Simulation summary

AuMgSn in F-43m, at the lattice parameters of MgCuSn by PET-OMat-S (machine-learned potential) -> longitudinal wave velocity of the polycrystalline aggregate 3.584 km/s, transverse acoustic velocity vT in polycrystalline form 0.534 km/s, elastic Debye temperature θD 66.84 K
Ag2Au3 in P-3m1 by PBE -> calculated E_gap 0.00 eV
ZnTiO3 in C2/m by MACE-MPA-0+D3(BJ) (machine-learned potential) -> mean atomic volume 11.4 Å^3/atom
Mo2NbW in Pm, biaxial ε∥ = +1.5%, (001) plane by PBE -> lattice parameter a 5.402 Å, lattice parameter b 4.594 Å, lattice constant c 5.455 Å, ρ 11.68 g/cm^3, average nearest-neighbor distance ⟨dNN⟩ 2.723 Å, shortest center-to-vertex distance in the Nb coordination polyhedron 2.717 Å
B2 MnNi by r2SCAN -> mean atomic volume 12.5 Å^3/atom; vs measured: volume = 13.23 Å³/atom (diffraction)
Mg2O6SnTi in R3 by rigid-ion Morse (force field) -> bulk modulus B0 156 GPa
LiH in Fm-3m, +3% uniaxial strain along [110], other dimensions held by GW (G0W0@PBE) -> calculated E_gap 4.71 eV
FeNi in R-3m by PBEsol (remark: doubtful) -> mean Fermi speed 3.415 10⁵ m/s